DFT results

At the MS2 level, HfMoNb intermetallic (P4/nmm) (remark: doubtful: it includes the strain energy of another functional's geometry) shows a formation energy per atom of -0.05 eV/atom.
At the rVV10 level, TaMnPt6 (P4/mmm) shows a net magnetic moment μ of 0.60 Bohr magnetons per atom.
According to DFT (PBEsol), MgCdY$_{6}$In$_{4}$ intermetallic (P4/mmm) has a density of 6.123 g cm⁻³, a mean NN distance of 3.201 Å, a unit-cell parameter a of 3.685 Å, a cell parameter along the c axis of 22.55 Å and a ⟨d$_{NN}$⟩ (In site, 8-fold coordination) of 3.222 Å.
At the DFT (PBEsol) level, lanthanum indium aluminum oxide (LaInAl$_{2}$O$_{6}$) (R32) (remark: doubtful) shows a hole effective mass m$_{h}$* harmonically averaged over directions of 1.711 m0.
According to DFT (PBEsol), Rb2PbBr2I2 (I4/mmm) (remark: doubtful) has a mean electronic dielectric constant ε$_{∞}$ of 4.214 and a directionally averaged long-wavelength refractive index of 2.053.
At the r2SCAN meta-GGA level, C1 Cu1 N1 O1 (Cm) ([010] axis strained uniaxially by +1.2%) shows a unit-cell parameter a of 6.619 Å, a lattice parameter b of 11.59 Å, a cell parameter along the c axis of 5.557 Å, a density of 3.290 g cm⁻³, a mean NN distance of 1.370 Å and a min. O–1NN distance of 1.177 Å.
At the HSE06+D3 level, C$_{8}$H$_{8}$Cl$_{4}$ (P2$_{1}$/c) shows a volume per atom of 12.6 Å3/atom.
At the SevenNet-0 (machine-learned potential) level, Mn2Co3Si (Cmmm) (+3% biaxial strain in the (001) plane, other dimensions held) shows a ΔE vs. the undeformed cell of 23.05 meV per atom and a mean in-plane normal stress in the tension-positive convention of 10.77 GPa.
At the N12 level, IrCo$_{6}$Pt$_{5}$ intermetallic (Cmmm) (remark: doubtful: it includes the strain energy of another functional's geometry) shows a formation energy per atom of -0.04 eV/atom.
As measured, C18H10Cl2O2S2 (P-1) at ambient pressure has a volume of 11.20 Å³/atom (130 K, diffraction). At the HSE06+D3 level, C18H10Cl2O2S2 (P-1) (at 8 GPa) shows a volume per atom of 8.7 Å3/atom.
At the AM05 level, CuNi4Al5 (P3m1) (at 2 GPa) shows an electronic DOS in a window of about ±0.2 eV centered on the Fermi energy of 0.513 states/eV per atom.
According to OFR2, RhMgIn$_{3}$ intermetallic (Pm$\bar{3}$m) has a computed band-gap energy of 0.00 eV.
According to HSE06 hybrid DFT, Ba2BiBr (R-3m) (-1% biaxial strain in the (0001) plane) has a computed minimum vertical band gap of 1.537 eV, a ΔE vs. the undeformed cell of 0.748 meV per atom and a mean in-plane normal stress in the tension-positive convention of -0.426 GPa.
At the HSE06 hybrid DFT level, scandium aluminum nitride (ScAl$_{3}$N$_{4}$) (R3m) (ε$_{biax}$ = -0.75% in the (11$\bar{2}$0) plane) shows a computed band-gap energy of 4.19 eV.
At the PET-MAD-S 1.6 (machine-learned potential) level, magnesium zinc mercury telluride (Mg$_{2}$ZnHgTe$_{4}$) (Aem2) shows a volume per atom of 32.7 Å3/atom.
According to optB88-vdW, Ni2Cu4Al9 (P-3m1) (at 5 GPa) has an electronic DOS in a window of about ±0.4 eV centered on the Fermi energy of 0.231 states/eV per atom.
According to HSE06@PBE, cesium gold germanide (Cs$_{3}$AuGe$_{4}$) (Pmmn) ([010] axis strained uniaxially by -1.5%) has a computed minimum vertical band gap of 1.425 eV.
According to RPA@r2SCAN, TiGeO4 (I-4m2) has a formation energy per atom of -2.46 eV/atom.
At the r2SCAN meta-GGA level, Zr$_{10}$CrW intermetallic (P$\bar{1}$) (ε$_{biax}$ = +0.8% in the (001) plane) shows a volume per atom of 21.7 Å3/atom.
According to MGGAC, C$_{10}$H$_{12}$O$_{8}$ (P$\bar{1}$) (at p = 3 GPa) has a hole effective mass m$_{h}$* harmonically averaged over directions of 3.945 m0.
In experiments on La2O3 (C-form, Ia-3), the optical gap is 5.6 eV (film, onset of strong absorption, UV absorption edge). According to DFT-LDA, lanthanum oxide (La$_{2}$O$_{3}$) (Pnma) has a computed minimum vertical band gap of 2.655 eV.
According to HSE06 hybrid DFT, Rh (Fm-3m) has an electronic DOS in a window of about ±0.2 eV centered on the Fermi energy of 0.877 states/eV per atom and an avg. Fermi velocity v$_{F}$ of 8.123 10⁵ m/s.
At the MACE-MPA-0 (machine-learned potential) level, titanium tungsten silicide (TiWSi$_{4}$) (P4/nmm) shows a formation energy per atom of -0.38 eV/atom.
According to PET-OMat-S (machine-learned potential), As2 Ge1 Pb1 (Fdd2) (remark: doubtful: it relaxed to a cell whose proportions differ from the given one's by over 8%) has a bulk modulus K of 39 GPa.